DFT results

GGA-PBEsol gives rock-salt BaS (-2% (001) biaxial strain) a polycrystalline Poisson's ratio ν (Hill average) of 0.280, a longitudinal sound velocity vl (polycrystalline) of 4.463 km s⁻¹, a speed of sound (shear waves, polycrystal) of 2.469 km s⁻¹ and a Debye temperature derived from elastic moduli of 261.2 K.

GGA-PBEsol gives hexagonal diamond Sn (space group P6₃/mmc) (remark: doubtful) an electronic density of states near the Fermi level (within about 0.2 eV) of 0.053 states/eV per atom.

GGA-PBEsol predicts that Pb1 Te1 (space group Fm3̄m) (in the unit cell of CaTe) has an average nearest-neighbor distance ⟨dNN⟩ of 3.146 Å and an average distance from the Pb site to its 6 nearest neighbors of 3.146 Å.

PET-OMat-S (machine-learned potential) gives As2 Ca1 Ni2 (space group I4/mmm) a V/N of 16.7 Å³ per atom.

In the lab, GeO2 (P42/mnm) shows a volume of 9.21 Å³/atom (diffraction). PET-OMat-S+D3(BJ) (machine-learned potential) predicts that rutile GeO2 (space group P42/mnm) has a V/N of 9.6 Å³ per atom.

In the lab, TiO2 (phase not stated) shows a band gap of 3.05 eV (at T above 800 K). GGA-PBE gives baddeleyite-type TiO₂ a computed band gap Eg of 2.35 eV.

DFT-LDA predicts that HgPb3F8 (space group Pm-3m) has a formation energy of -2.29 eV atom⁻¹.

r2SCAN meta-GGA predicts that ZrCu2Al (space group Fm-3m) (on the lattice of ZrPd2Al) has an electronic density of states near the Fermi level (within about 0.2 eV) of 0.322 states/eV per atom and an avg. Fermi velocity vF of 7.218 10⁵ m/s.

PET-MAD-S 1.6 (machine-learned potential) predicts that Al1 Ir1 Ti1 W1 (space group F4̄3m) has a formation energy of -0.36 eV atom⁻¹.

revPBE predicts that N2 Sc1 Y1 (space group R3m) (remark: doubtful) has an orientationally averaged effective hole mass (harmonic average) of 1.651 m_0.

Experimentally, ZnS (zincblende, F-43m) at ambient pressure has a band gap of 3.68 eV (300 K). GW (G0W0@PBE) predicts that cubic ZnS (at 10 GPa) has a computed band gap Eg of 3.84 eV.

Measurements on PbS (galena, Fm-3m) at ambient pressure find a density of 7.6 g/cm³. Measurements on PbS (halite, Fm-3m) at ambient pressure find a = 5.936 Å (298 K). GGA-PBEsol predicts that galena (PbS) (space group Fm-3m) (at 3 GPa) has an a-axis lattice constant of 5.812 Å, a mass per unit volume of 8.094 g/cm^3, an average nearest-neighbor distance ⟨dNN⟩ of 2.906 Å, a minimum first-shell coordination distance d_min of S of 2.906 Å, a distance from S to its farthest first-shell neighbor of 2.906 Å and a ΔV/V0 of -4.531 %.